Computed values

Pb4SiO4Br4 (space group P21/c); HSE06; theoretical bandgap energy: 4.02 eV
Zn2PI (space group I-42d); HSEsol; theoretical bandgap energy: 2.77 eV
Cs3TlTeS (space group P21/m); HSE06; theoretical bandgap energy: 2.51 eV
Cs2KMg3P3 (space group P-62m); HSE06; theoretical bandgap energy: 1.51 eV
MgBe5N4 (space group P63mc); PBE; theoretical bandgap energy: 2.56 eV
KSiB3 (space group R-3m); r2SCAN+rVV10; theoretical bandgap energy: 2.64 eV
cinnabar (HgS) (space group P3221); DD-RSH-CAM with spin-orbit coupling; theoretical bandgap energy: 2.37 eV; vs experimental value: band gap = 2.1 eV (cinnabar (alpha), direct)
MnFeIn2O6 (space group Pc); r2SCAN+U; theoretical bandgap energy: 0.96 eV
ReCl4 (space group P21212); r2SCAN+rVV10; theoretical bandgap energy: 1.17 eV
Ni4O5 (space group I4/m); r2SCAN+U; theoretical bandgap energy: 0.00 eV
full-Heusler Co2FeIn; PBE; theoretical bandgap energy: 0.00 eV
TiP2O6 (space group P21/c); r2SCAN+rVV10; theoretical bandgap energy: 2.95 eV
Sr2CoH5 (space group I4mm); HSE06; theoretical bandgap energy: 0.90 eV
KSc2InSe4 (space group P2/m); HSE06; theoretical bandgap energy: 1.06 eV
TiWCo2Ge2 (space group I-42d); HSE06; theoretical bandgap energy: 1.60 eV
BC (space group C2/m); HSE06; theoretical bandgap energy: 4.14 eV
BiZnS2Cl (space group Pnma); r2SCAN; theoretical bandgap energy: 2.63 eV
Th2AsON (space group Cmmm); HSE06; theoretical bandgap energy: 1.18 eV
MnFe2Co (space group F-43m); PBE; theoretical bandgap energy: 0.00 eV
spinel silver tungsten oxide; HSE06; theoretical bandgap energy: 3.31 eV; vs experimental value: band gap = 3.21 eV (powder, diffuse reflectance)
Sr3Ir4Ga4 (space group I-43m); r2SCAN; theoretical bandgap energy: 0.00 eV
MgIn2Br4 (space group Fd-3m); PBE; theoretical bandgap energy: 1.78 eV
Ba3NiO4 (space group I4/mmm); r2SCAN+U; theoretical bandgap energy: 0.14 eV
KAlSiO4 (space group I-4); r2SCAN; theoretical bandgap energy: 5.34 eV